Zn₂TiO₄ (zinc orthotitanate) (R-3, #148); HSE; E_f -2.25 eV/atom [observed: Zn2TiO4 (Fd-3m): formation enthalpy = -1650 kJ/mol (298 K, experimental value quoted from Kubaschewski's tables)]
CsBa₆HfRu₄O₁₈ (R3m, #160); r²SCAN+rVV10; shear modulus μ 41 GPa; tensile modulus 105 GPa
LiSr₂CuAs₂ (Pmmn, #59); r²SCAN+rVV10; atomic volume 22.7 Å3/atom
pseudowollastonite-type YSiO₂N (C2/c, #15), (11-1) surface; r²SCAN; surface energy γ 1.40 J m-2
Zn15PdSn8O32 (P-1); r²SCANh; theoretical Eg (with SOC) 0.94 eV; crystallographic density Dx 6.53 g/cm³; ΔE vs. competing phases 49 meV/atom
NbFe2 (Fd-3m); r²SCAN; site magnetic moment (max.) 2.50 μ_B; saturation magnetic polarisation Js 1.26 T; absolute spin polarisation at the Fermi level 47 %; FM stabilisation energy against the most favourable competing order 18 meV per magnetic atom
Bi12AuTa3O28 (P1), (011) surface; r²SCAN; surface energy γ 0.52 J m-2
Ti3Cu16O (P-3), (0001) surface; RPBE; DFT-RPBE adsorption energy E_ads of H -0.08 eV; DFT-RPBE adsorption energy E_ads of Cl -0.86 eV; RPBE adsorption energy difference E_ads(H) − E_ads(Cl) 0.78 eV
Ti2TaW2C5 (R-3m), dilute Cu solute; r²SCAN; solution energy of Cu -0.12 eV; ΔH_sol(Cu) at saturation -0.12 eV; volume change per Cu solute atom -3.1 Å^3; heat of solution at saturation minus that from the element 0.00 eV
Zr₂Cd₃ (R-3m, #166); GGA-PBEsol; shear modulus μ 27 GPa; tensile modulus 73 GPa
Ba4Pd2TiO8 (Immm), (001) surface, slab: large; the study of adsorption in HSE06+D4 (starting from r²SCAN's structures); ΔE_ads(CO) at the HSE06-D4 level -0.58 eV
Sr₇Cu₁₆CdSi₈Se₃₂ (C2, #5); r²SCANh; theoretical energy band gap 1.88 eV
LaMn2AsN (Cmcm), (112) surface; r²SCAN (remark: on (112), nearest to La and Mn); kinetic barrier to dissociation of surface-bound NH₃ with the r2SCAN meta-GGA 0.74 eV; r2SCAN transition-state energy for NH₃ dissociation -0.08 eV
Sr₂₉La₂O₃₂ (Cmmm, #65); r²SCAN; shear modulus μ 56 GPa; tensile modulus 140 GPa
Na₄Li₃Ag₂Mg₃Te₈ (P1, #1), (1-11) surface; r²SCAN; surface energy γ 0.30 J m-2
MgCO₃ (magnesium carbonate) (R32, #155); r²SCAN+rVV10; crystallographic density Dx 2.92 g/cm³; ΔE vs. competing phases 58 meV/atom; cohesion energy 5.80 eV/atom [observed: MgCO3 (R-3c): cohesive energy = 2707.7 kJ/mol, or 5.6127 eV per atom (enthalpy of atomisation at 298 K); MgCO3 (magnesite, R-3c): density = 3.04 g/cm³]